Measurements on CuGaTe2 (I-42d) find a band gap of 1.24 eV (chalcopyrite, direct). Within DFT (LDA), chalcopyrite copper gallium ditelluride is found to have a calculated direct band gap of 0.434 eV.

When unstrained AlAs (zincblende, F-43m) is measured, the smallest direct gap is 3.14 eV (300 K, transmission). Within DFT (LDA), B3 aluminium arsenide (ε = +3% along [110], all other strain components zero) is found to have a calculated direct band gap of 1.619 eV.

Experimentally, BP (F-43m) has a smallest direct gap of 4.25 eV (film, photo- and electroreflectance). c-boron monophosphide (at p = 10 GPa) was studied in PBE+D3, where its calculated direct band gap equals 3.505 eV.

In the lab, AlN (P63mc) shows a band gap of 5.9 eV (wurtzite, 300 K). Within GW (G₀W₀@PBE), wurtzite AlN (P63mc) is found to have a calculated direct band gap of 5.785 eV.

Within HSE06@PBE, NaNCS (R3m, No. 160) is found to have a calculated direct band gap of 5.387 eV.

When CdTe (F-43m) is measured, the band gap is 1.4 eV (zincblende). zinc-blende cadmium(II) telluride (F-43m, No. 216) was studied in PBE+D3(BJ), where its calculated direct band gap equals 0.712 eV.

Experimentally, MgGeN2 (Pna21) has a band gap of 4.28 eV (film, optical transmittance). magnesium germanium nitride (R3m, No. 160) (-1.5% (0001) biaxial strain) was studied in PBE0@PBE, where its calculated direct band gap equals 2.308 eV.

cristobalite-type BAsO4 (I-4) (+1.5% biaxial strain in the (001) plane, other dimensions held) was studied in GW (G₀W₀@PBEsol), where its calculated direct band gap equals 8.155 eV.

Within DFT (LDA), antifluorite Na2S (Fm-3m) (+1% biaxial strain in the (001) plane) is found to have a calculated direct band gap of 2.246 eV.

Experimentally, unstrained GaP (F-43m) has a smallest direct gap of 2.78 eV (298 K, at zone centre). cubic gallium monophosphide (-2.25% (001) biaxial strain) was studied in GW (G₀W₀@PBE), where its calculated direct band gap equals 2.917 eV.

Within r2SCAN+D4, zinc silicon nitride (R3m, No. 160) (-1.5% (0001) biaxial strain) is found to have a calculated direct band gap of 1.306 eV.

HAlO₂ (Pmn2₁, No. 31) (-1.5% (001) biaxial strain) was studied in GW (G₀W₀@PBE), where its calculated direct band gap equals 9.182 eV.

CaCN2 (R-3m) (+1.5% biaxial strain in the (0001) plane) was studied in PBE0@PBE, where its calculated direct band gap equals 6.294 eV.

GeSiC₂ (R3m, No. 160) was studied in PBE0@PBE, where its calculated direct band gap equals 3.526 eV.

In experiments on Ga0.25Al0.75As (alloy, F-43m), the smallest direct gap is 2.42 eV (300 K, Schottky barrier photoresponse). Within hybrid DFT (HSE06), GaAl3As4 (P-43m) is found to have a calculated direct band gap of 2.066 eV.

rorisite (CaFCl) (P4/nmm) was studied in optB88-vdW, where its calculated direct band gap equals 5.850 eV.

AlGaN₂ (R3m, No. 160) (+0.8% (0001) biaxial strain) was studied in DFT-PBEsol, where its calculated direct band gap equals 2.580 eV.

In experiments on ZnSe (F-43m) at ambient pressure, the band gap is 2.67 eV (300 K, direct). cubic zinc monoselenide (at p = 4 GPa) was studied in GW (G₀W₀@PBE), where its calculated direct band gap equals 2.660 eV.

Ge₃Si (P-4m2, No. 115) (+4.5% uniaxial strain parallel to [001]) was studied in DFT (r2SCAN), where its calculated direct band gap equals 0.734 eV.

GaBAs₂ (R3m, No. 160) (+3% uniaxial strain parallel to [0001]) was studied in DFT-PBEsol (remark: doubtful: the gap is so narrow that the bands may be crossed or inverted), where its calculated direct band gap equals 0.289 eV.

boron subphosphide (R-3m, No. 166) (+1.2% (0001) biaxial strain) was studied in vdW-DF-C09, where its calculated direct band gap equals 2.430 eV.

disilicon dinitride oxide (Cmc2₁, No. 36) was studied in DFT (LDA), where its calculated direct band gap equals 5.015 eV.

Al4SbAs3 (I-42m) was studied in DFT-PBEsol, where its calculated direct band gap equals 1.023 eV.

In experiments on ZnO (hexagonal, P63mc), the band gap is 3.3 eV. Within GW (G₀W₀@PBE), rock-salt zinc monoxide (Fm-3m, No. 225) is found to have a calculated direct band gap of 3.417 eV.

Within DFT (r2SCAN), ScKO₂ (R-3m, No. 166) is found to have a calculated direct band gap of 4.652 eV.

ZnK₄As₂ (R-3m, No. 166) (-1% (0001) biaxial strain) was studied in GLLB-SC, where its calculated direct band gap equals 2.804 eV.

B₂NP (P-4m2, No. 115) (ε = +1% along [001], all other strain components zero) was studied in DFT-PBEsol, where its calculated direct band gap equals 0.336 eV.

Within DFT (LDA), chalcopyrite magnesium germanium diarsenide is found to have a calculated direct band gap of 0.555 eV.

B₂AsSb (P-4m2, No. 115) (-2.25% biaxial strain parallel to (001), zero out-of-plane strain) was studied in PBE0, where its calculated direct band gap equals 2.231 eV.

In the lab, Li3Sb (Fm-3m) shows a smallest direct gap of 3.1 eV (film, optical). Li3Sb (Fm-3m) was studied in GW (G₀W₀@PBE), where its calculated direct band gap equals 3.258 eV.

In the lab, SrS (NaCl type, Fm-3m) at ambient pressure shows a smallest direct gap of 4.83 eV (single crystal, 2 K, direct gap at X point). rock-salt strontium monosulfide (at p = 4 GPa) was studied in hybrid DFT (HSE06), where its calculated direct band gap equals 3.777 eV.

sodium antimony hexafluoride (Fm-3m, No. 225) (at p = 5 GPa) was studied in DFT-PBEsol, where its calculated direct band gap equals 5.261 eV.